SevenNet-0 (machine-learned potential) gives VMnCoAl in F-43m (using the NbMnCoAl cell parameters) a min. optical phonon freq. at Γ (imag. as negative) of 100.5 cm-1.
BLYP gives MgCdTe2 in R3m (using the MgZnTe2 cell parameters) a min. optical phonon freq. at Γ (imag. as negative) of 33.00 cm-1.
MACE-MPA-0 (machine-learned potential) gives Ta2S5 in Pmm2 a min. optical phonon freq. at Γ (imag. as negative) of -79.84 cm-1.
DFT-PBE predicts that Ga3AlP2Bi2 in Amm2 has a min. optical phonon freq. at Γ (imag. as negative) of 29.61 cm-1.
DFT (LDA) gives ZnSiN2 in R3m ((0001) in-plane biaxial strain of +2.4%) a min. optical phonon freq. at Γ (imag. as negative) of 168.1 cm-1.
DFT-PBEsol predicts that Zr3Mo3C2N4 in P-3m1 has a min. optical phonon freq. at Γ (imag. as negative) of -93.58 cm-1.
DFT-PBE predicts that CaTiO3 in R-3 has a min. optical phonon freq. at Γ (imag. as negative) of 180.9 cm-1, a direction-averaged optical dielectric constant of 4.675, a static refractive index n(0) averaged over directions of 2.162 and an extraordinary minus ordinary refractive index of -0.255. As measured, CaTiO3 (perovskite, Pnma) has an electronic permittivity of 6.3, a refractive index of 2.38 (at 589 nm, mean index) and a size of the birefringence of 0.017 (at 589 nm).
MACE-MPA-0 (machine-learned potential) predicts that TiCrC2 in R-3m has a min. optical phonon freq. at Γ (imag. as negative) of 151.2 cm-1.
DFT-r2SCAN predicts that Sc2BiAlO6 in R3 has a min. optical phonon freq. at Γ (imag. as negative) of 113.5 cm-1.
DFT-PBE gives WP in P-6m2 a min. optical phonon freq. at Γ (imag. as negative) of 390.2 cm-1.
MACE-MPA-0 (machine-learned potential) predicts that GeGaSbS4 in I-4m2 has a min. optical phonon freq. at Γ (imag. as negative) of -152.2 cm-1.
DFT-PBE gives CsInPb2F6 in R3 (remark: doubtful) a min. optical phonon freq. at Γ (imag. as negative) of 41.28 cm-1.
DFT-r2SCAN predicts that LaTeCl in P4/nmm (-1.2% uniaxial deformation along [110]) has a min. optical phonon freq. at Γ (imag. as negative) of 63.21 cm-1.
PET-MAD-S 1.6 (machine-learned potential) predicts that ReO3-type WO3 (using the ReO3 cell parameters) has a min. optical phonon freq. at Γ (imag. as negative) of -214.4 cm-1.
PET-OMat-S (machine-learned potential) gives Ag2SnWO6 in R-3 a min. optical phonon freq. at Γ (imag. as negative) of 65.63 cm-1.
DFT-PBE gives cubic K2SnBr6 a min. optical phonon freq. at Γ (imag. as negative) of -31.60 cm-1.
PET-OMAD-S (machine-learned potential) predicts that Ag2InGaTe4 in Fmm2 has a min. optical phonon freq. at Γ (imag. as negative) of 40.38 cm-1.
DFT-PBEsol gives GaAlCO in P3m1 (uniaxial [0001] strain of +3.6%, laterally clamped) a min. optical phonon freq. at Γ (imag. as negative) of 149.8 cm-1.
PET-OMat-S (machine-learned potential) gives Pd2GeSi in Pmn2_1 a min. optical phonon freq. at Γ (imag. as negative) of 82.65 cm-1.
DFT-PBEsol gives Ga5InAs6 in P3m1 a min. optical phonon freq. at Γ (imag. as negative) of 33.62 cm-1.
DFT-PBE gives tetragonal GeO2 ((001) in-plane biaxial strain of -3%) a min. optical phonon freq. at Γ (imag. as negative) of 147.3 cm-1, a direction-averaged optical dielectric constant of 4.435 and a static refractive index n(0) averaged over directions of 2.106. In experiments on unstrained GeO2 (P42/mnm), the electronic permittivity is 4.1 (in the basal plane). In experiments on unstrained GeO2 (tetragonal, rutile, P42/mnm), the refractive index is 2.05.
MACE-MPA-0 (machine-learned potential) predicts that Lu2GaAlO6 in Cm has a min. optical phonon freq. at Γ (imag. as negative) of 81.08 cm-1.
PET-OMat-S (machine-learned potential) gives TiPtNi2Si4 in Pm a min. optical phonon freq. at Γ (imag. as negative) of 71.37 cm-1.
PET-OMat-S (machine-learned potential) gives Ca3AsSb in Pm-3m a min. optical phonon freq. at Γ (imag. as negative) of -60.65 cm-1.
SevenNet-l3i5 (machine-learned potential) gives Al2TaNbO8 in Cm a min. optical phonon freq. at Γ (imag. as negative) of 99.74 cm-1.
CHGNet 0.3.0 (machine-learned potential) gives cubic perovskite BaZrO3 a min. optical phonon freq. at Γ (imag. as negative) of 106.8 cm-1.
DFT-PBEsol predicts that Cs2LiLuCl6 in Fm-3m has a min. optical phonon freq. at Γ (imag. as negative) of 50.57 cm-1 and a direction-averaged optical dielectric constant of 3.076.
SCC-DFTB (tight binding) predicts that R8 Si in R-3 (-2% biaxial strain in the (0001) plane) has a min. optical phonon freq. at Γ (imag. as negative) of 124.5 cm-1.
MACE-MPA-0 (machine-learned potential) predicts that NbWTaSi6 in Fmm2 has a min. optical phonon freq. at Γ (imag. as negative) of 117.7 cm-1.
PET-OMat-S (machine-learned potential) gives FePdPt2 in P4/mmm (remark: not the ground state) a min. optical phonon freq. at Γ (imag. as negative) of 100.7 cm-1.
DFT-r2SCAN predicts that Al3GaO6 in Cm ((010) in-plane biaxial strain of +3%) has a min. optical phonon freq. at Γ (imag. as negative) of 157.4 cm-1.
PET-OMAD-S (machine-learned potential) predicts that Hf2AgCd in P4mm has a min. optical phonon freq. at Γ (imag. as negative) of 82.55 cm-1.